Calculated properties

With r²SCAN with spin–orbit coupling, we obtain for negative charge carriers (e⁻) in Ba$_3$ThSe$_7$ in Imm2, orthorhombic (remark: The undoped crystal's own electrons and holes change the coefficient by 10 μV/K or more up to 10¹⁸ per cm³ at 900 K, and the second set's often at heavier doping and lower temperature too. Those values hang on the gap, and on giving electrons and holes the same relaxation time. r2SCAN usually makes a gap too narrow. HSE06 gives these bands a gap of 1.72 eV) a Seebeck coefficient at 300 K (doping 1e+18 per cm³) of -532 μV/K, a Seebeck coefficient at 300 K (doping 1e+19 per cm³) of -334 μV/K, a Seebeck coefficient at 300 K (doping 1e+20 per cm³) of -142 μV/K and a Seebeck coefficient at 300 K (doping 1e+21 per cm³) of -18 μV/K.
With r²SCAN with spin–orbit coupling, we obtain for positive charge carriers (holes) in La$_2$P$_3$N$_7$ in C2/c, monoclinic a Seebeck coefficient at 600 K (doping 1e+18 per cm³) of 773 μV/K, a Seebeck coefficient at 600 K (doping 1e+19 per cm³) of 575 μV/K, a Seebeck coefficient at 600 K (doping 1e+20 per cm³) of 377 μV/K and a Seebeck coefficient at 600 K (doping 1e+21 per cm³) of 182 μV/K.
Calculations on positive charge carriers (holes) in Na$_2$C$_6$O$_4$Br$_2$·4H$_2$O in P$\bar{1}$, triclinic with HSE06 with spin–orbit coupling yield a highest power factor over relaxation time (300 K) of 15 ×10¹⁰ W/(m K² s), a highest power factor over relaxation time (600 K) of 14 ×10¹⁰ W/(m K² s) and a highest power factor over relaxation time (900 K) of 13 ×10¹⁰ W/(m K² s).
Calculations on Ba$_3$In$_2$P$_4$ in C2/c, monoclinic with r²SCAN and r²SCAN+rVV10 yield an electronic permittivity of 8.46, an ionic permittivity of 9.70, a refractive index of 2.91, a birefringence of 0.225, a reflectance below the gap of 0.238 and an electronic polarisability of 45.8 Å³ per formula unit.
With r²SCAN, we obtain for MgPdO3 in R3c (at 300 K) a cubic forces at classical thermal displacements percent of harmonic of 14, a four phonon percent of heat carrying phonons scattering of 2 and a tunnelling percent of conductivity of 1.
With r²SCAN, we obtain for Mg2C3 in Pnnm (at 300 K) a cubic forces at classical thermal displacements percent of harmonic of 15, a four phonon percent of heat carrying phonons scattering of 6 and a tunnelling percent of conductivity of 1.
Calculations on Fe$_2$InSnO$_6$ in P1, triclinic with HSE yield an electronic permittivity of 4.71, a refractive index of 2.17, a birefringence of 0.046, a reflectance below the gap of 0.136 and an electronic polarisability of 15.2 Å³ per formula unit.
Calculations on FePt$_2$O$_6$ in P$\bar{3}$1m, trigonal (evaluated at temperature T = 600 K) with r²SCAN (remark: metallic, and in good metals electrons carry most of the heat; the lattice part leaves out scattering by electrons, so may be too high) yield a lattice thermal conductivity (a) of 5.3 W/(m K), a lattice thermal conductivity (b) of 5.3 W/(m K) and a lattice thermal conductivity (c) of 3.1 W/(m K).
With r²SCAN, we obtain for Sc$_3$Al$_5$O$_{12}$ in Ia$\bar{3}$d, cubic (evaluated at temperature T = 600 K) a frequency below which heat is carried in 100 nm grains (50%) of 76 cm-1 and a frequency below which heat is carried in 100 nm grains (90%) of 394 cm-1.
With r²SCAN, we obtain for MgZnS$_2$ in P3m1, trigonal a largest shear thickness coupling k2 of 3.7 %, a largest clamped film e31f of 0.36 C/m² and a largest harvesting figure of 1.9 GPa.
With r²SCAN, we obtain for Sr$_3$Te$_4$O$_{11}$ in P$\bar{1}$, triclinic a nearest neighbours (Te–O) of 1.85 Å and a nearest neighbours (Sr–O) of 2.44 Å.
Experiment gives ScPdGe (P-62m) a superconducting temperature of 0.9 K (by resistivity and heat capacity, on a polycrystal). With r²SCAN, we obtain for ScPdGe in P$\bar{6}$2m, hexagonal an electron phonon coupling lambda of 0.63, a three lowest branches share of lambda of 29 %, a superconducting temperature of 2.6 K, a superconducting temperature anisotropic of 2.9 K, a superconducting temperature by McMillan's formula of 2.9 K and a superconducting temperature by Allen and Dynes formula of 3.0 K.
With r²SCAN with spin–orbit coupling, we obtain for holes in CsSb(PO4)2 in P-3 a Seebeck coefficient at 900 K (doping 1e+18 per cm³) of 844 μV/K, a Seebeck coefficient at 900 K (doping 1e+19 per cm³) of 646 μV/K, a Seebeck coefficient at 900 K (doping 1e+20 per cm³) of 447 μV/K and a Seebeck coefficient at 900 K (doping 1e+21 per cm³) of 249 μV/K.
Calculations on MnRhP in P$\bar{6}$2m, hexagonal with r²SCAN yield a vibrational free energy (50 K) of 38 meV/atom, a vibrational free energy (100 K) of 35 meV/atom, a vibrational free energy (200 K) of 20 meV/atom, a vibrational free energy (298 K) of -5 meV/atom, a vibrational free energy (600 K) of -124 meV/atom and a vibrational free energy (1000 K) of -341 meV/atom.
Calculations on Sr$_2$NbN$_3$ in Cmc2$_1$, orthorhombic with r²SCAN yield an elastic constant (C44) of 53.7 GPa, an elastic constant (C55) of 46.7 GPa and an elastic constant (C66) of 18.2 GPa.
With r²SCAN with spin–orbit coupling, we obtain for positive charge carriers (holes) in Y$_2$SiO$_5$ in Pnma, orthorhombic a highest power factor over relaxation time (300 K) of 22 ×10¹⁰ W/(m K² s), a highest power factor over relaxation time (600 K) of 32 ×10¹⁰ W/(m K² s) and a highest power factor over relaxation time (900 K) of 36 ×10¹⁰ W/(m K² s).
Calculations on CdZnSe$_2$ in I$\bar{4}$2d, tetragonal with r²SCAN+rVV10 and r²SCAN yield a strongest Raman line of 63 cm-1, a strongest Raman line percent of area of 54, a strongest Raman line efficiency of 240 ×10⁻⁹ per cm per sr, a total Raman efficiency of 440 ×10⁻⁹ per cm per sr and a mean electronic permittivity of 6.49.
With HSE06 with spin–orbit coupling, we obtain for negative charge carriers (e⁻) in SiC in P3m1, trigonal a highest power factor over relaxation time (300 K) of 9.3 ×10¹⁰ W/(m K² s), a highest power factor over relaxation time (600 K) of 25 ×10¹⁰ W/(m K² s) and a highest power factor over relaxation time (900 K) of 41 ×10¹⁰ W/(m K² s).
With r²SCAN+U, we obtain for MnV$_2$O$_6$ in C2/c, monoclinic (evaluated at temperature T = 300 K) a cubic forces at classical thermal displacements percent of harmonic of 16, a four phonon percent of heat carrying phonons scattering of 26 and a tunnelling percent of conductivity of 17.
Calculations on La$_4$Ga$_6$O$_{15}$ in Ima2, orthorhombic (evaluated at temperature T = 300 K) with r²SCAN yield a lattice thermal conductivity (a) of 1.2 W/(m K), a lattice thermal conductivity (b) of 1.4 W/(m K) and a lattice thermal conductivity (c) of 1.1 W/(m K).
Calculations on BaInAsO in Pmc2$_1$, orthorhombic with r²SCAN with spin–orbit coupling (remark: The undoped crystal's own electrons and holes change the coefficient by 10 μV/K or more up to 10¹⁸ per cm³ at 600 K and up to 10¹⁹ at 900 K, and the second set's often at heavier doping and lower temperature too. Those values hang on the gap, and on giving electrons and holes the same relaxation time. r2SCAN usually makes a gap too narrow. HSE06 gives these bands a gap of 1.08 eV) yield a undoped carriers of each sign (600 K) of 6.3e+16 per cm³ and a undoped carriers of each sign (900 K) of 1e+18 per cm³.
With r²SCAN, we obtain for Ba3ZnSb2O9 in P63/mmc a mean linear thermal expansion at 300 K of 12.9 ppm/K, a mean linear thermal expansion from 300 to 1000 K of 14.0 ppm/K, a fully quasi harmonic thermal expansion at 300 K of 14.1 ppm/K, a mean Gruneisen parameter at 300 K of 1.84, a thermal pressure at 300 K of 4.3 MPa/K and a zero point swelling of 0.68 % of volume.
Calculations on Al$_2$Te$_5$ in I4/m, tetragonal with HSE06 with spin–orbit coupling yield a undoped Seebeck coefficient (a, 900 K) of 146 μV/K and a undoped Seebeck coefficient (c, 900 K) of -458 μV/K.
Calculations on positive charge carriers (holes) in antifluorite Rb$_2$O with r²SCAN with spin–orbit coupling yield a highest power factor over relaxation time (300 K) of 38 ×10¹⁰ W/(m K² s), a highest power factor over relaxation time (600 K) of 54 ×10¹⁰ W/(m K² s) and a highest power factor over relaxation time (900 K) of 58 ×10¹⁰ W/(m K² s).
With r²SCAN, we obtain for HoAu$_3$Al$_7$ in R$\bar{3}$c, rhombohedral a plasma energy (a) of 4.1 eV and a plasma energy (c) of 2.4 eV.
Calculations on Ag$_2$(O$_2$)F$_3$ in P$\bar{1}$, triclinic with r²SCAN (remark: has imaginary modes) yield a most imaginary phonon frequency of -103 cm-1.
Measurements on MnSi (P213) find a bulk modulus of 167 GPa (X-ray diffraction in a diamond anvil cell). With r²SCAN, we obtain for FeSi-type MnSi a highest mode slope of 3.8 cm-1/GPa, a highest mode Gruneisen parameter of 1.59, a least Gruneisen parameter of modes from 50 cm-1 of 1.05 and a bulk modulus of 187 GPa.
With r²SCAN, we obtain for Ag$_5$MgSbO$_6$ in P$\bar{3}$1c, trigonal (evaluated at temperature T = 600 K) a lattice thermal conductivity (a) of 1.1 W/(m K), a lattice thermal conductivity (b) of 1.1 W/(m K) and a lattice thermal conductivity (c) of 1.8 W/(m K).
Calculations on Ag3Sb in Pmm2 with PBEsol with spin–orbit coupling yield a plasma energy (a) of 6.7 eV, a plasma energy (b) of 6.8 eV and a plasma energy (c) of 5.5 eV.
With r²SCAN, we obtain for Be$_2$Sn$_2$AsP$_3$ in C2, monoclinic (evaluated at temperature T = 300 K) a frequency below which heat is carried (50%) of 55 cm-1 and a frequency below which heat is carried (90%) of 91 cm-1.
With r²SCAN, we obtain for Ba$_4$Cu$_2$O$_7$ in P2$_1$/c, monoclinic (evaluated at temperature T = 300 K) a lattice thermal conductivity within one 100 nm grain (a) of 2.4 W/(m K), a lattice thermal conductivity within one 100 nm grain (b) of 2.4 W/(m K) and a lattice thermal conductivity within one 100 nm grain (c) of 2.5 W/(m K).
Calculations on CuMgCoF$_6$ in C2/c, monoclinic (evaluated at temperature T = 300 K) with r²SCAN+U yield a cubic forces at classical thermal displacements percent of harmonic of 20, a four phonon percent of heat carrying phonons scattering of 8 and a tunnelling percent of conductivity of 20.